Calculated properties

1. TaCu (R-3m), +0.75% biaxial strain in the (0001) plane: WC density of states N(E) averaged over approximately E<sub>F</sub> ± 0.2 eV 0.763 states/eV per atom, average Fermi velocity 5.295 10⁵ m/s
2. CaLu2CrO6 (R-3): PBEsol mean atomic volume 12.4 Å³ per atom
3. bismuth scandate (R3c, rhombohedral): MACE-MPA-0 (machine-learned potential) mean atomic volume 14.2 Å³ per atom [observed: BiScO3 (C2): volume 13.73 Å³/atom (diffraction)]
4. Cu<sub>2</sub>ZnSnO<sub>4</sub> (copper zinc tin oxide) (P4mm, tetragonal), under an applied pressure of 1.5 GPa: r²SCAN+D3(BJ) density of states N(E) averaged over approximately E<sub>F</sub> ± 0.2 eV 0.264 states/eV per atom
5. Ga<sub>4</sub>P<sub>2</sub>AsSb (Amm2, orthorhombic): r²SCAN ΔE<sub>f</sub> -0.38 eV/atom
6. zinc-blende indium phosphide: PET-MAD-S 1.6 (machine-learned potential) mean atomic volume 25.7 Å³ per atom [observed: volume 25.03 Å³/atom (diffraction)]
7. Re<sub>4</sub>S<sub>3</sub>Se<sub>4</sub>Te (Cm, monoclinic): LDA (remark: doubtful: it includes the strain energy of another functional's geometry) ΔE<sub>f</sub> -0.33 eV/atom
8. LiCl (Pm-3m): PBE mean high-frequency relative permittivity 3.103, long-wavelength refractive index n<sub>∞</sub> averaged over polarisation directions 1.762, optical birefringence (extraordinary minus ordinary) 0.000 [observed: LiCl (Fm-3m): electronic permittivity 2.79 (low temperature), refractive index 1.662 (at 589.3 nm, immersion method)]
9. WTiO<sub>4</sub> (tungsten titanium oxide) (P2<sub>1</sub>/c, monoclinic), uniaxial strain ε = -2% along [100]: PBE a-axis length 5.494 angstrom, cell parameter along the b axis 4.862 angstrom, lattice parameter c 5.591 angstrom, density ρ 7.384 g/cm³, mean NN distance 1.986 angstrom, minimum distance from Ti to its nearest neighbors 2.007 angstrom
10. VWSe2Te2 (P3m1): PBE+D3(BJ) mean atomic volume 21.7 Å³ per atom
11. K<sub>2</sub>IrMoO<sub>6</sub> (potassium iridium molybdenum oxide) (P4/mmm, tetragonal): AM05 net magnetic moment μ 0.08 Bohr magnetons per atom
12. MgSnSe2 (P4mm): LDA ΔE<sub>f</sub> -0.60 eV/atom
13. Ge2BiSbS5 (R3m), +4.5% uniaxial strain along [1-100]: rev-vdW-DF2 a-axis length 3.985 angstrom, lattice parameter c 48.31 angstrom, density ρ 4.919 g/cm³, mean NN distance 2.628 angstrom, minimum distance from Bi to its nearest neighbors 2.699 angstrom, longest Bi bond length in the first coordination shell 3.013 angstrom
14. silver nitrate (R3c, rhombohedral), uniaxial strain ε = +1% along [0001]: PBEsol a-axis length 5.077 angstrom, lattice parameter c 17.12 angstrom, density ρ 4.427 g/cm³, mean NN distance 1.492 angstrom, minimum distance from N to its nearest neighbors 1.263 angstrom, longest N bond length in the first coordination shell 1.263 angstrom [observed: unstrained AgNO3 (Pbca): density 4.352 g/cm³ (292 K); unstrained AgNO3 (R3c): a = 5.16, c = 16.58 Å (diffraction structure determination)]
15. LaYAl<sub>2</sub>O<sub>6</sub> (lanthanum yttrium aluminum oxide) (P4/mmm, tetragonal): PBE (remark: doubtful: it includes the strain energy of another functional's geometry) ΔE<sub>f</sub> -3.20 eV/atom
16. tungsten disulfide, 2D sheet: PBE0@PBE E<sub>vac</sub> − E<sub>CBM</sub> 3.15 eV